Computed values

Task: estimate the GGA-PBEsol result for TaNbCN (space group #156) (-1.2% biaxial strain in the (11-20) plane).
Answer: perpendicular strain ε⊥ along the (112̄0) normal 2.025 %

Q: What does r²SCAN give for Hf₂WMoN₄ (space group #12) (at 1.5 GPa)?
A: The maximum first-shell Hf–neighbour separation r_max is 2.258 Å and the relative change in volume ΔV/V0 is -0.481 %.

Q: What does r²SCAN give for Ti₄Al₃Ru (space group #229) (remark: doubtful)?
A: The cell volume per atom is 15.6 Å³ per atom.

Q: What does r²SCAN give for ordered Si₂.₂₅Ge₀.₇₅N₄ (space group #1) (-1.5% biaxial strain in the (100) plane, other dimensions held)?
A: The E(ε) − E(0) is 8.516 meV/atom and the mean biaxial stress (tension positive) is -8.566 GPa.

In the lab, InS (Pnnm) shows a highest zone-centre phonon of 317.6 cm⁻¹ (single crystal, 300 K, Raman scattering).
Q: What does SevenNet-0+D3(BJ) (machine-learned potential) give for indium monosulfide (space group #194) (remark: without LO-TO splitting)?
A: The highest Γ-point phonon frequency is 307 1/cm.

Q: What does GGA-PBE give for WMoRu6 (space group P-6m2) (-2.25% uniaxial strain along [1-100])?
A: The unit-cell parameter a is 5.417 Å, the lattice parameter c is 4.381 Å, the mass per unit volume is 13.03 g/cm^3, the average nearest-neighbour interatomic distance is 2.696 Å, the smallest first-neighbour distance of ruthenium is 2.694 Å and the maximum first-shell Ru–neighbour separation r_max is 2.787 Å.

Q: What does HSE06@PBE give for a nanosheet of WRe₂S₆?
A: The ionization potential (IP) is 5.07 eV.

Task: estimate the GGA-PBEsol result for Co₂TiAl₄ (space group #8) (-2.25% uniaxial strain along [001]).
Answer: cell volume per atom 13.2 Å³ per atom

Q: What does GGA-PBEsol give for LaY₃O₆ (space group #146) (+2.4% biaxial strain in the (0001) plane)?
A: The perpendicular strain ε⊥ along the (0001) normal is -2.452 %.

Task: estimate the PW91 result for ordered NaCl₀.₇₅Br₀.₂₅ (space group #123) (remark: doubtful: it includes the strain energy of another functional's geometry).
Answer: ΔEf -1.90 eV/atom

Experiment gives HgTe (zinc blende, F-43m) a highest zone-centre phonon of 116 cm⁻¹ (film, 1.5 K, resonant Raman scattering).
Q: What does r²SCAN give for cubic mercury telluride (space group #216) (remark: without LO-TO splitting)?
A: The highest Γ-point phonon frequency is 102 1/cm.

Q: What does GGA-PBEsol give for CoNi₂Cu (space group #10) (-1.2% biaxial strain in the (010) plane)?
A: The magnetic moment is 0.70 μB per atom.

Q: What does GLLB-SC give for H₂YGaO₄ (space group #6) (remark: doubtful)?
A: The directionally averaged hole effective mass (harmonic mean) is 2.495 m₀.

Q: What does GGA-PBEsol give for Sr₂HfGeO₆ (space group #225) (remark: doubtful)?
A: The directionally averaged hole effective mass (harmonic mean) is 1.151 m₀.

Experiment gives unstrained Ta2O5 (Pmmm) a volume of 12.73 Å³/atom (diffraction).
Task: estimate the GGA-PBE result for tantalum pentoxide (space group #59) (-1.5% biaxial strain in the (100) plane).
Answer: cell volume per atom 13.9 Å³ per atom

Task: estimate the r2SCAN+rVV10 result for Ti₃Mo₃Co₇ (space group #160) (+1.5% biaxial strain in the (11-20) plane).
Answer: cell volume per atom 12.6 Å³ per atom

Task: estimate the GGA-PBEsol result for Ni₂InSb (space group #225) (at 6 GPa).
Answer: average DOS within approximately ±0.2 eV of the Fermi level 0.485 states/eV per atom and Fermi-surface average of vF 4.723 10⁵ m/s

Q: What does PBE0 give for ordered InP₀.₅As₀.₅ (space group #115) (+0.8% biaxial strain in the (110) plane)?
A: The computed band-gap energy is 1.34 eV.

In experiments on unstrained PbTe (altaite, Fm-3m), the density is 8.2 g/cm³.
Q: What does GGA-PBEsol give for rock-salt PbTe (space group Fm-3m) (+2.4% uniaxial strain along [001])?
A: The mass per unit volume is 8.185 g/cm^3, the average nearest-neighbour interatomic distance is 3.212 Å, the smallest first-neighbour distance of lead is 3.212 Å, the maximum first-shell Pb–neighbour separation r_max is 3.292 Å and the average lateral strain is -0.086 %.

When unstrained TiO2 (rutile, P42/mnm) is measured, the smallest direct gap is 3.2 eV.
Q: What does GGA-PBEsol give for rutile (titanium dioxide) (-0.5% biaxial strain in the (001) plane)?
A: The computed smallest valence-to-conduction band gap at the same k-point is 1.858 eV.

Q: What does LDA give for PbSi₄C₇ (space group #174) (+1.5% uniaxial strain along [1-100]) (remark: doubtful: the gap is so narrow that the bands may be crossed or inverted)?
A: The computed smallest valence-to-conduction band gap at the same k-point is 0.112 eV.

Task: estimate the PET-OMAD-S (machine-learned potential) result for hollandite RbRu₄O₈ (+3.6% biaxial strain in the (001) plane).
Answer: cell volume per atom 12.5 Å³ per atom

Q: What does r2SCAN+D3(BJ) give for MoReSe₄ (space group #187) (at 6 GPa)?
A: The unit-cell parameter a is 3.234 Å, the lattice parameter c is 12.24 Å, the mass per unit volume is 8.955 g/cm^3, the average nearest-neighbour interatomic distance is 2.501 Å, the smallest first-neighbour distance of molybdenum is 2.504 Å and the maximum first-shell Mo–neighbour separation r_max is 2.504 Å.

Q: What does LAK give for ScSn₂TaO₆ (space group #25) (remark: doubtful)?
A: The directionally averaged hole effective mass (harmonic mean) is 0.540 m₀.

Task: estimate the GGA-PBE result for Zn3PBi (space group Pmm2) (+2.4% biaxial strain in the (001) plane, other dimensions held).
Answer: average DOS within approximately ±0.2 eV of the Fermi level 0.254 states/eV per atom and mean biaxial stress (tension positive) 2.226 GPa

Q: What does r²SCAN give for AgNi₃F₇ (space group #74)?
A: The maximum spin magnetic moment on a single atom is 1.770 μ_B.

Task: estimate the LAK result for SnGe (space group P-6m2) (+1% biaxial strain in the (11-20) plane).
Answer: average DOS within approximately ±0.2 eV of the Fermi level 0.009 states/eV per atom

Q: What does GGA-PBEsol give for NbWCN (space group #51) (-1.5% biaxial strain in the (001) plane)?
A: The cell volume per atom is 10.1 Å³ per atom.

Task: estimate the SevenNet-0 (machine-learned potential) result for SrCaCu2Bi4 (space group P4mm) (remark: without LO-TO splitting).
Answer: highest Γ-point phonon frequency 142 1/cm

Q: What does LDA give for GaBNSb (space group #160) (remark: doubtful: it includes the strain energy of another functional's geometry)?
A: The ΔEf is -0.07 eV/atom.

Task: estimate the rev-vdW-DF2 result for PbGeS₂ (space group #26) (-1.5% uniaxial strain along [100]).
Answer: cell volume per atom 23.3 Å³ per atom

Task: estimate the r2SCAN+D3(BJ) result for Al2SeS (space group P3m1) (+4.5% biaxial strain in the (0001) plane) (remark: doubtful).
Answer: E(ε) − E(0) 36.23 meV/atom